First-principles data

* defect chalcopyrite Al2HgSe4: r²SCAN+rVV10 volume 25.5 Å³/atom; vs experiment: volume 24.99 Å³/atom (diffraction)
* SrPdIn (Pnma): r²SCAN+rVV10 net moment 0.00 μB/atom
* rhombohedral K2MnB2O6 (R-3m): r²SCAN largest atomic moment 2.46 μB, magnetisation 0.00 T, lead of parallel spins over the best other order -18 meV per magnetic atom
* rhombohedral EuTeS3 (R3c): r²SCAN+rVV10 calculated band gap 0.13 eV
* trigonal Al4Ga2O9 (P-3c1): DD-r²SCANH with spin-orbit coupling excess of the least direct gap over the band gap by DD-r2SCANH 0.06 eV
* cubic Pt2CoSe4 (Fd-3m), j: 0.44, double counting: fixed, kelvin: 600: PBEsol+DMFT at 600 K with J = 0.44 eV and a fixed double counting magnetic ions' share of the states at the poorer edge of the gap by DMFT, taken as 0 if there is no gap or a wide band sets it 0.0 %
* rhombohedral MnBePr2O6 (R-3): r²SCAN bulk modulus 191 GPa
* trigonal Cr3Sr3N8 (P-3m1): r²SCAN energy of formation -0.66 eV/atom
* monoclinic ZrNa2Se3 (C2/m): r²SCAN+rVV10 density 4.40 g/cm³, energy above competing phases -81 meV/atom, cohesive energy 4.27 eV/atom
* Na3LiBr4 (Cmc21): PBE shear modulus 5.8 GPa, Young's modulus 16 GPa
* Cu3HgF8 (C2/m): r²SCAN energy of formation -1.73 eV/atom
* monoclinic HfEu2O5 (Cc): r²SCAN calculated band gap 0.46 eV